First-principles data

In4Ga3AlSb8 in Pm, Si substituting for Ga (site 1 of 3), 1 in 6 by r2SCAN → lattice constant a 7.749 Å, lattice constant b 4.525 Å, lattice constant c 14.63 Å, mean distance from the doped site to its 4 nearest neighbours 2.667 Å, change in volume per atom 0.197 %
Mg2BN2Br in C2/c by HSE06 → lattice constant a 9.135 Å, lattice constant b 6.600 Å, lattice constant c 6.512 Å, density 2.996 g/cm³, mean distance to the nearest neighbour 1.809 Å, β of the conventional cell 109.1 ° [measured: a = 9.151, b = 6.621, c = 6.476 Å (powder diffraction, on the paper's own axes); Mg2BN2Br (monoclinic): density = 3.004 g/cm³ (powder, X-ray density)]
Au3Cu in Pm-3m, Ga substituting for Cu, 12.5% Ga by r2SCAN → lattice constant a 4.021 Å, mean distance from the doped site to its 12 nearest neighbours 2.865 Å, change in volume per atom 0.853 %
SnCu2Au2 in I4mm, No. 107 by r2SCAN → lattice constant a 3.407 Å, lattice constant c 14.16 Å
BaPbCl4 in P4/mmm by HSE06 → lattice constant a 5.069 Å, lattice constant c 7.194 Å, density 4.370 g/cm³, mean distance to the nearest neighbour 3.080 Å, shortest distance between two atoms 3.066 Å
AgAlSiO4 in I-4 by r2SCAN → lattice constant a 4.991 Å, lattice constant c 7.619 Å
Sn6Rh4La in I-42m, No. 121, lead substituting for tin (Pb(Sn)) (site 1 of 2), 1 out of 18 by r2SCAN → lattice constant a 7.035 Å, lattice constant c 9.641 Å, mean distance from the doped site to its 4 nearest neighbours 2.744 Å, change in volume per atom 0.520 %
ZnBi2F12 in P-1 by r²SCAN+D3(BJ) → lattice constant a 5.036 Å, lattice constant b 5.481 Å, lattice constant c 8.675 Å, density 5.791 g/cm³, mean distance to the nearest neighbour 1.990 Å, mean spacing of the layers 8.271 Å
YIn3Te4 in R-3m by r2SCAN → lattice constant a 4.398 Å, lattice constant c 46.51 Å
NiZrP2 in P4/nmm by r2SCAN → lattice constant a 3.594 Å, lattice constant c 8.953 Å
Cd8S3Se5 in P3m1, No. 156 by HSE06 → lattice constant a 4.279 Å, lattice constant c 27.90 Å
Ga7AlN8 in P3m1, C substituting for N (site 6 of 8), 4.17% C by r2SCAN → lattice constant a 3.174 Å, lattice constant c 20.73 Å, mean distance from the doped site to its 4 nearest neighbours 1.956 Å, change in volume per atom 0.476 %
PdSr2O3 in Immm, No. 71 by r2SCAN → lattice constant a 3.540 Å, lattice constant b 4.005 Å, lattice constant c 12.82 Å, density 6.022 g/cm³, mean distance to the nearest neighbour 2.176 Å, shortest distance between two atoms 2.002 Å [measured: a = 3.539, b = 3.985, c = 12.847 Å (diffraction, on the paper's own axes), density = 6.06 g/cm³ (X-ray density, X-ray powder diffraction)]
SnSi5C6 in C222, No. 21 by r2SCAN → lattice constant a 4.471 Å, lattice constant b 13.38 Å, lattice constant c 4.470 Å
CaLaAlS4 in P21/m by HSE06 → lattice constant a 6.589 Å, lattice constant b 6.654 Å, lattice constant c 7.861 Å, density 3.373 g/cm³, mean distance to the nearest neighbour 2.392 Å, β of the conventional cell 107.3 °
Zn7SeTe6 in R3m, No. 160, sulfur substituting for tellurium (S(Te)) (site 4 of 6), 1 out of 18 by r2SCAN → lattice constant a 4.257 Å, lattice constant c 72.89 Å, mean distance from the doped site to its 4 nearest neighbours 2.394 Å, change in volume per atom -1.726 %
stannic sulfide (SnS2) in R-3m, No. 166, tellurium substituting for tin (Te(Sn)) (site 2 of 2), 1 out of 12 by r²SCAN+rVV10 → lattice constant a 3.673 Å, lattice constant c 53.71 Å, mean distance from the doped site to its 6 nearest neighbours 2.656 Å, change in volume per atom 0.678 %
Nb2VW in Fm-3m by r2SCAN → lattice constant a 6.393 Å, density 10.69 g/cm³, mean distance to the nearest neighbour 2.768 Å, shortest distance between two atoms 2.768 Å
ZnN6 in C2, No. 5, thallium substituting for zinc (Tl(Zn)), 1 out of 4 by PBEsol → lattice constant a 11.54 Å, lattice constant b 5.737 Å, lattice constant c 7.322 Å, mean distance from the doped site to its 4 nearest neighbours 2.460 Å, change in volume per atom 9.407 %
Ba3Mn2S6 in Fmmm, Cs substituting for Ba (8-fold site), 1 in 9 by PBEsol → lattice constant a 6.509 Å, lattice constant b 6.499 Å, lattice constant c 25.36 Å, mean distance from the doped site to its 8 nearest neighbours 3.297 Å, change in volume per atom 1.126 %
MnCrV4 in P4/mmm, No. 123 by r2SCAN → lattice constant a 2.891 Å, lattice constant c 8.845 Å
NbOI3 in C2, Mo substituting for Nb, 1 in 6 by r²SCAN+rVV10 → lattice constant a 14.57 Å, lattice constant b 3.915 Å, lattice constant c 12.60 Å, mean distance from the doped site to its 2 nearest neighbours 1.923 Å, change in volume per atom -0.481 %
OsThSi3 in I4mm, No. 107 by r2SCAN → lattice constant a 4.242 Å, lattice constant c 9.951 Å
Y2La4O9 in Cm, No. 8 by HSE06 → lattice constant a 19.87 Å, lattice constant b 3.851 Å, lattice constant c 6.042 Å
Fr4ClBr3 in Pm-3m, Te substituting for Br, 1 in 12 by HSE06 → lattice constant a 7.470 Å, mean distance from the doped site to its 6 nearest neighbours 3.847 Å, change in volume per atom 1.579 %
Ba2IrO6 in Fm-3m by r2SCAN → lattice constant a 8.171 Å, density 6.854 g/cm³, mean distance to the nearest neighbour 2.094 Å, shortest distance between two atoms 1.865 Å
LuFrSe2 in R-3m, No. 166 by HSE06 → lattice constant a 4.197 Å, lattice constant c 25.40 Å, density 7.149 g/cm³, mean distance to the nearest neighbour 3.054 Å, shortest distance between two atoms 2.858 Å
IrCdKCl6 in C2, No. 5 by HSE06 → lattice constant a 6.567 Å, lattice constant c 6.883 Å, density 3.594 g/cm³, mean distance to the nearest neighbour 2.476 Å, mean distance from K to its 6 nearest neighbours 3.180 Å
VAg3SSe3 in R3m, No. 160 by r2SCAN → lattice constant a 8.497 Å, lattice constant c 10.91 Å
ZrTe2 in P63mc, As substituting for Te (site 2 of 2), 1 in 16 by r²SCAN+D3(BJ) → lattice constant a 3.971 Å, lattice constant c 13.54 Å, mean distance from the doped site to its 3 nearest neighbours 2.639 Å, change in volume per atom -2.102 %
L21 SnNi2Ti, antimony substituting for tin (Sb(Sn)), 1 out of 8 by r2SCAN → lattice constant a 6.067 Å, mean distance from the doped site to its 8 nearest neighbours 2.603 Å, change in volume per atom 0.004 %
zircon-type gadolinium orthovanadate, chlorine substituting for oxygen (Cl(O)), 1 out of 24 by PBEsol → lattice constant a 7.241 Å, lattice constant c 6.355 Å, mean distance from the doped site to its nearest neighbour 2.181 Å, change in volume per atom 2.512 %